Simulation summary

Formula, Space group, System, observed, Theory, Remark, Calculated minimum direct band gap [eV]
Rb₃Sb₂Br₉, P3̄m1, geometry from r2SCAN plus rVV10 nonlocal correlation, optical gap = 2.48 eV, HISS, -, 2.54
marcasite-type OsP₂, -, -, -, SCAN, -, 1.29
SnGeS₃, P2₁/c, geometry from r2SCAN plus rVV10 nonlocal correlation, band gap = 2.23 eV, G0W0 from r²SCAN, -, 2.70
BaFeF₄, Cmc2₁, -, -, r²SCANh, -, 3.09
corundum-type Mg₄Ta₂O₉, -, -, -, "r²SCAN+rVV10, corrected for spin-orbit coupling", -, 4.77
orthorhombic BaCO₃, Pnma, -, -, LAK, -, 4.87
Aurivillius-phase SrBi₂Nb₂O₉, Cmc2₁, structure relaxed at the r²SCAN level, "band gap = 3.43 eV (powder, UV-visible absorption edge)", evGW0, -, 4.18
alpha-Ag₃VO₄, -, structure relaxed at the r²SCAN level, -, CAM-B3LYP, -, 5.50
K4Ge(P2S6)2, C2/c, on the r2SCAN+rVV10 structure, -, G0W0 from r²SCAN, -, 4.00
Mg₂GeSe₄, Pnma, -, "band gap = 2.02 eV (orthorhombic, single crystal)", PBE+D3, -, 1.50
Cs2AgInCl6 double perovskite, Fm-3m, -, -, vdW-DF-cx, -, 0.86
Y₂Mo₄O₁₅, P2₁/c, structure relaxed at the r²SCAN level, -, G0W0 from r²SCAN, -, 5.78
pyrophanite (MnTiO₃), R3̄, structure optimized with r2SCAN+U, -, B3LYP, -, 3.77
Hg₃Se₂Br₂, C2/m, geometry from r2SCAN plus rVV10 nonlocal correlation, band gap = 2.22 eV (direct), CAM-B3LYP, -, 4.99
Ba₂In₂Se₅, Pbca, -, -, HSE06+D3, -, 2.42
alpha-MnS, Fm3̄m, structure relaxed at the r²SCAN level, -, TASK, -, 3.05
Tl₃VS₄, I4̄3m, -, "band gap = 1.76 eV (cubic, photoconductivity)", r2SCAN, -, 2.17
CsErZnSe₃, Cmcm, -, "optical gap = 2.56 eV (for the face normal to the 10.9 Å axis, at an unstated temperature, by optical absorption, on a single crystal)", HSE06, 4f levels left out, 3.15
K₂Hg₃Sn₂S₈, Aea2, -, -, HSE06+D3, -, 2.91
B4 ZnO, -, -, band gap = 3.2 eV (300 K), HSEsol, -, 2.47
rock salt SrTe, Fm3̄m, geometry from r2SCAN plus rVV10 nonlocal correlation, smallest direct gap = 3.6 eV (optical spectroscopy), an optimally tuned hybrid with spin-orbit coupling, -, 3.74
Ba₃P₃O₁₀Cl, Pca2₁, -, -, vdW-DF3-opt2, -, 5.22
NaBaP₃O₉, P2₁2₁2₁, structure relaxed at the r²SCAN level, -, B3LYP, -, 7.74
Cs₂CdSn₃Se₈, P2₁2₁2₁, -, band gap = 2.16 eV (orthorhombic), MS2, -, 1.59
delta-Y2S3, P21/m, on the r2SCAN structure, band gap = 2.58 eV (monoclinic), HSE06, -, 2.38
LiCu₃TiS₄, P4̄3m, structure relaxed at the r²SCAN level, -, LC-ωPBE, -, 7.82
Ca₂CuO₃, Immm, -, -, PBE0, -, 4.47
cotunnite-type SnCl2, Pnma, -, band gap = 3.9 eV, vdW-DF3-opt2, -, 3.28
Cs₂HgSe₂, Pbam, -, "optical gap = 3.0 eV (at an unstated temperature, by diffuse reflectance, on a powder)", HSE06, -, 2.80
malayaite (CaSnSiO₅), -, -, -, HSE06, -, 5.46
manganosite (MnO), -, -, -, LAK, -, 2.51
pyrite-type ZnS₂, -, structure relaxed at the r²SCAN level, -, r²SCAN0, -, 3.76